Calculated properties

Q: What does DFT (PBEsol) give for NiAs-type AlP (P63/mmc) (-0.5% biaxial strain in the (0001) plane)?
A: The length of lattice vector a is 3.552 Å, the length of lattice vector c is 5.772 Å, the density ρ is 3.051 g cm⁻³, the mean distance to the closest neighbouring atom is 2.508 Å, the minimum distance from P to its nearest neighbors is 2.508 Å and the longest center-to-vertex distance in the P coordination polyhedron is 2.508 Å.
Measurements on unstrained AlP (cubic, F-43m) find a density of 2.4 g/cm³ (300 K).

Q: What does PW91 give for scandium indium gallium nitride (Sc4InGaN6) (Pm, no. 6)?
A: The conduction-band effective mass is 0.44 m_0.

Task: estimate the DFT (PBEsol) result for cubic perovskite lead metastannate (Pm-3m, no. 221) (fixed CaSnO3 cell) (remark: doubtful).
Answer: hole eff. mass (directional harmonic avg.) 1.359 m_0

Q: What does PET-OMat-S (machine-learned potential) give for Pt6Ge2Si (P-6)?
A: The average volume per atom is 15.6 A^3/atom.

Task: estimate the SevenNet-l3i5 (machine-learned potential) result for ScInAl2N4 (Imma) (Imma order with 46% unlike pairs).
Answer: relative energy vs. P2/m ordering 2.710 meV atom⁻¹

Q: What does HSE06@PBE give for RbKSe3 (Cmc21) (on the lattice of RbKS3)?
A: The computed E_g (direct) is 1.547 eV.

Task: estimate the PET-MAD-S 1.6 (machine-learned potential) result for LiAuCu intermetallic (Imma, no. 74).
Answer: lowest zone-center optical phonon frequency (negative if imaginary) 57.78 cm^-1

Task: estimate the DFT (PBEsol) result for tantalum arsenide (P63/mmc, no. 194).
Answer: mean density of states in a window of roughly ±0.2 eV centred on E_F 0.286 states/eV per atom, modulus of rigidity (Hill average) 111.2 GPa, Young's modulus (Voigt–Reuss–Hill average) 278.5 GPa, structural energy difference relative to the I41md form 80.10 meV atom⁻¹, isotropic Poisson ratio (VRH) 0.253 and longitudinal sound speed in the polycrystalline material 5.181 km/s

Task: estimate the RPBE result for ordered Mg0.5Zn0.5O (I41/amd, no. 141) (uniaxial strain ∥ [100]: -0.5%).
Answer: computed band gap 2.02 eV
Experimentally, Mg0.5Zn0.5O (alloy, P63mc) has a band gap of 4.5 eV (film).

Task: estimate the DFT (PBEsol) result for platinum palladium nickel silicide (PtPd3Ni2Si3) (Amm2, no. 38).
Answer: longest center-to-vertex distance in the Pt coordination polyhedron 2.430 Å

Q: What does DFT (PBE) give for MnZn4 (Im-3m) (+1% uniaxial strain along [001]) (remark: not the ground state)?
A: The total magnetic moment per atom is 0.00 Bohr magnetons per atom.

Q: What does DFT (LDA) give for a free-standing 2D crystal of InGaSSe?
A: The computed band gap is 1.38 eV.

Task: estimate the DFT (PBE) result for hafnium vanadium oxide (Hf3VO8) (Amm2, no. 38).
Answer: heat of formation -3.13 eV/atom

Task: estimate the DFT (PBE) result for Mn2AlB2 MAB phase (Cmmm) (+1% uniaxial strain along [100]).
Answer: total magnetic moment per atom 0.15 Bohr magnetons per atom

Task: estimate the DFT (PBEsol) result for α-titanium (uniaxial strain ∥ [0001]: +0.75%).
Answer: average volume per atom 16.8 A^3/atom
In the lab, unstrained Ti (P63/mmc) shows a volume of 17.66 Å³/atom (diffraction).

Task: estimate the PET-OMAD-S (machine-learned potential) result for Cs2Ca2Cl5Br (Cmmm, no. 65).
Answer: modulus of rigidity (Hill average) 13.89 GPa and Young's modulus (Voigt–Reuss–Hill average) 35.26 GPa

Task: estimate the DFT (PBEsol) result for W3Mo (Cmmm).
Answer: mean density of states in a window of roughly ±0.2 eV centred on E_F 0.497 states/eV per atom, mean Fermi speed 7.509 10⁵ m/s, Drude ħω_p (rms average over x, y and z) 7.811 eV and product of resistivity and electron mean free path, averaged over directions 7.489 10⁻¹⁶ Ω m²

Task: estimate the DFT (LDA) result for CoPt2Ni intermetallic (Pmmm, no. 47).
Answer: mean density of states in a window of roughly ±0.2 eV centred on E_F 1.284 states/eV per atom, mean Fermi speed 2.996 10⁵ m/s, DOS spin polarization near E_F -33.85 % and maximum local spin moment 1.804 μ_B

Q: What does DFT (PBE) give for Au3Ag2Cu2Sn2 intermetallic (P3m1, no. 156) (remark: doubtful: it includes the strain energy of another functional's geometry)?
A: The heat of formation is 0.06 eV/atom.

Q: What does PW91 give for AuCu2Sn intermetallic (P-6m2, no. 187)?
A: The average volume per atom is 18.3 A^3/atom.

Task: estimate the PET-OMat-S (machine-learned potential) result for a free-standing 2D crystal of WSSe (+1% in-plane uniaxial strain perpendicular to the shortest lattice vector) (remark: without LO-TO splitting).
Answer: maximum zone-center phonon frequency (no LO-TO splitting) 395 cm^-1

Q: What does DFT (r2SCAN) give for NbMoCN (P3m1, no. 156) ((0001) plane strained biaxially by +1.2%)?
A: The mean density of states in a window of roughly ±0.2 eV centred on E_F is 0.335 states/eV per atom.

Q: What does PET-OMAD-S (machine-learned potential) give for anatase titanium dioxide (uniaxial strain ∥ [001]: +2%)?
A: The total energy per atom referenced to zero strain is 1.514 meV atom⁻¹ and the σ (uniaxial, tension positive) is 2.140 GPa.

Q: What does DFT (PBEsol) give for ordered AlP0.5As0.5 (R3m, no. 160) (+2% biaxial (0001) strain at constant perpendicular cell length)?
A: The static relative permittivity is 11.4.